| compound | symmetry | theory | remark | result | observed |
|---|---|---|---|---|---|
| NaCl-type PaN | - | DFT (r2SCAN) | - | calculated density 13.46 g/cm3; energy relative to competing phases -160 meV/atom; cohesive energy 7.37 eV per atom; total density of states (TDOS) at EF 0.55 per eV per atom | - |
| P6₃mc GaN(0001)B covered by P6₃/mmc Hf(0001), lattice match 3 | - | r2SCAN+rVV10 with HSE06 band edges | this method failed a lab check: a barrier's change between two metals on one substrate | φBn 0.235 eV; φBp 2.96 eV | - |
| tetragonal Li₃Ga₃Te₂S₄ | I-42d, no. 122 | DFT (r2SCAN) | - | ε∞ (r2SCAN) 5.44 | - |
| Fm-3m Pt(100) on R-3m HgIn(01-12), fit 2 | - | r2SCAN+rVV10 | - | ideal work of separation (W_sep) 3.33 J/m²; closest atomic contact across the interface 2.69 Å; Φ(Pt) − Φ(HgIn) 1.77 eV | - |
| TaSi₂–ZnS(110) interface | - | DFT (r2SCAN) | - | interfacial energy σ 1.45 J/m² | - |
| Pm-3m TbZn(110) deposited on P2₁/m MoTe₂(001) | - | r2SCAN+rVV10 | - | ideal work of separation (W_sep) 1.38 J/m²; closest atomic contact across the interface 2.73 Å; Φ(TbZn) − Φ(MoTe₂) -1.15 eV | - |
| P42/mnm MgF2(110) on R-3 In6WO12(12-3-1) | - | r2SCAN+rVV10 with HSE06 band edges | - | valence band offset ΔEv (positive if lower in In₆WO₁₂) -2.93 eV; conduction band offset ΔEc (positive if lower in In₆WO₁₂) 2.98 eV | - |
| P6₃mc AlN(10-10) deposited on Cmce KO(110) | - | r2SCAN+rVV10 | - | ideal work of separation (W_sep) 1.68 J/m²; closest atomic contact across the interface 1.84 Å; interfacial dipole 2.70 eV | - |
| tetragonal Ru₄Be₃Si(111) surface | P4/mmm, no. 123 | DFT (r2SCAN) | - | E_surf 2.52 J/m² | - |
| Fm-3m SrO(100)/P-3m1 CaMg₂As₂(0001) heterointerface, lattice match 2 | - | r2SCAN+rVV10 with HSE06 band edges | - | valence band offset ΔEv (positive if lower in CaMg₂As₂) -3.31 eV; conduction band offset ΔEc (positive if lower in CaMg₂As₂) -0.377 eV | - |
| Fm-3m NaBr(100)/C2/m Al₂O₃(100) heterointerface | - | r2SCAN+rVV10 with HSE06 band edges | - | valence band offset ΔEv (positive if lower in Al₂O₃) 0.889 eV; conduction band offset ΔEc (positive if lower in Al₂O₃) -0.412 eV | - |
| Mo2NiB2 | Immm | DFT (r2SCAN) | - | volume per atom 10.2 Å3/atom | volume = 10.23 Å³/atom (diffraction) |
| rhombohedral B₆P | R-3m, no. 166 | r2SCAN+rVV10 | - | calculated density 2.62 g/cm3; energy relative to competing phases -185 meV/atom; cohesive energy 6.21 eV per atom | density = 2.597 g/cm³ (boron carbide type, 300 K, X-ray) |
| P6₃mc KSnAs(10-10)/F-43m GaSb(110) heterointerface | - | r2SCAN+rVV10 with HSE06 band edges | - | valence band offset ΔEv (positive if lower in GaSb) -0.153 eV; conduction band offset ΔEc (positive if lower in GaSb) 0.0933 eV | - |
| Fm-3m Au(100) deposited on C2/c Y₂GeO₅(10-1) | - | r2SCAN+rVV10 | - | closest atomic contact across the interface 2.25 Å; interfacial dipole 0.206 eV | - |
| orthorhombic Hf₇CuAl | Cmmm, no. 65 | DFT (r2SCAN) | - | volume per atom 20.2 Å3/atom | - |
| P4₂/nmc ZrO₂(101) deposited on I4₁/amd NbBO₄(100) | - | r2SCAN+rVV10 | - | ideal work of separation (W_sep) 1.59 J/m²; closest atomic contact across the interface 1.87 Å; interfacial dipole -1.02 eV | - |
| Na3LuF6 | R3 | DFT (r2SCAN) | - | ΔHf -3.52 eV per atom | - |
| P4/nmm ThOSe(001) deposited on Pm-3m BaSnO₃(100), lattice match 3 | - | r2SCAN+rVV10 | - | ideal work of separation (W_sep) 0.864 J/m²; closest atomic contact across the interface 2.05 Å; interfacial dipole 1.16 eV | - |
| Fm-3m CaF2(111) on R-3c TeO3(10-11) | - | r2SCAN+rVV10 | - | ideal work of separation (W_sep) 1.04 J/m²; closest atomic contact across the interface 1.92 Å; interfacial dipole -1.62 eV | - |
| P6₃/mmc Sr(0001) deposited on F-43m BAs(110) | - | r2SCAN+rVV10 | - | closest atomic contact across the interface 2.72 Å; interfacial dipole -2.25 eV | - |
| P6₃/mmc Tm(0001) deposited on 4H SiC(0001)B, lattice match 2 | - | r2SCAN+rVV10 | - | closest atomic contact across the interface 2.35 Å; interfacial dipole -0.821 eV | - |
| P6₃/mmc Co(0001) deposited on Im-3m Cr(100) | - | r2SCAN+rVV10 | - | ideal work of separation (W_sep) 3.20 J/m²; closest atomic contact across the interface 2.42 Å; Φ(Co) − Φ(Cr) 1.27 eV | - |
| Pnma CaTiO₃(100)/P2₁/c LaTaO₄(100) heterointerface, lattice match 3 | - | r2SCAN+rVV10 with HSE06 band edges | - | valence band offset ΔEv (positive if lower in LaTaO₄) -0.268 eV; conduction band offset ΔEc (positive if lower in LaTaO₄) -1.34 eV | - |